DFT-HSE06 gives the (010) surface of monoclinic diantimony triselenide (Sb$_{2}$Se$_{3}$) (No. 11) (d$_{slab}$ = 6.0 Å) a computed band gap of 1.55 eV. In the lab, bulk Sb2Se3 (Pnma) shows a band gap of 1.2 eV (300 K).

r²SCAN+SOC predicts that the (10$\bar{1}$0) surface of hexagonal Sc$_{3}$Ru$_{2}$IrAl$_{3}$ (No. 189) (d$_{slab}$ = 17.6 Å) has a density of states within about 0.2 eV of the Fermi level of 0.542 states/eV per atom.

DFT (LDA) gives the (010) surface of monoclinic Ti$_{4}$CoAl$_{3}$ (No. 8) (d$_{slab}$ = 7.5 Å) a work function of 3.48 eV.

DFT (LDA) gives A15 Zr$_{3}$Au a computed band gap of 0.00 eV. Measurements on it find a band gap of 0 eV (a metal, no gap).